Compound  Symmetry  Theory  Average volume per atom [Å³ per atom]  experimental value
NiRhAs  P4/nmm  DFT-r2SCAN  13.1  volume = 13.05 Å³/atom (diffraction)